DFT-LDA run on Li3N (P6/mmm, No. 191), -2% equibiaxial strain in (0001) finished: calculated band gap = 1.13 eV; vs measured: unstrained Li3N (P6/mmm): band gap 2.2 eV (300 K)
HSE06 hybrid DFT run on CoSnO3 (R-3), -1% uniaxial strain along [0001] finished: volume = 11.3 Å³/atom
rMS-RPBEl run on Pd2Cr (P21/m, No. 11), +2.4% equibiaxial strain in (001) finished: density of states within about 0.4 eV of the Fermi level = 0.987 states/eV per atom, largest spin moment on one atom = 3.234 μB
r2SCAN meta-GGA run on CdK2SiTe4 (Fmm2, No. 42), +2.25% equibiaxial strain in (010) (remark: doubtful) finished: mean electron mass = 0.67 m_e
rVV10 run on AlSbSe4 (C2/m, No. 12) finished: volume = 25.0 Å³/atom
HSE06 hybrid DFT run on SnCdO3 (R-3c, No. 167), +1% equibiaxial strain in (0001) finished: calculated band gap = 2.34 eV; vs measured: unstrained SnCdO3 (Pnma): optical gap 3.0 eV (at an unstated temperature)
rev-vdW-DF2 run on Zn2In2O5 (P-3m1, No. 164) finished: bulk modulus = 78 GPa
PET-OMAD-S (machine-learned potential) run on ordered YP0.25As0.25Sb0.5 (P2/m, No. 10) finished: energy of formation = -1.40 eV/atom
RPA@r²SCAN run on Ni2Cu2ScLa (P-3m1, No. 164) finished: energy of formation = -0.25 eV/atom
MACE-MPA-0 (machine-learned potential) run on In4GaAs5 (R-3m) finished: lowest optical phonon at the zone centre (negative if imaginary) = 41.87 cm⁻¹
r2SCAN meta-GGA run on NpH3 (P-3m1, No. 164), +2.4% equibiaxial strain in (0001) finished: net moment = 0.00 μB/atom
HSE06+D3 run on SiCl2F3I (Cmce, No. 64), at p = 0.5 GPa (remark: doubtful: it relaxed to a cell whose proportions differ from the given one's by over 8%) finished: volume = 22.8 Å³/atom